{"compound": "Si2Sb2TeSe5", "space_group": "P1, triclinic", "method": "r2SCAN+D3(BJ)", "cell volume per atom [Å^3/atom]": 27.4}
{"compound": "intermetallic Zr3In2Ga", "space_group": "P4/mmm, tetragonal", "method": "DFT-LDA", "cell volume per atom [Å^3/atom]": 19.7}
{"compound": "bismuth sulfide Bi2S3", "space_group": "C2/m, monoclinic", "method": "r2SCAN+rVV10", "cell volume per atom [Å^3/atom]": 26.2, "experimental value": "Bi2S3 (Pnma): volume = 25.11 Å³/atom (diffraction)"}
{"compound": "RbFeF6", "space_group": "R-3m", "method": "GGA-PBEsol", "cell volume per atom [Å^3/atom]": 15.5}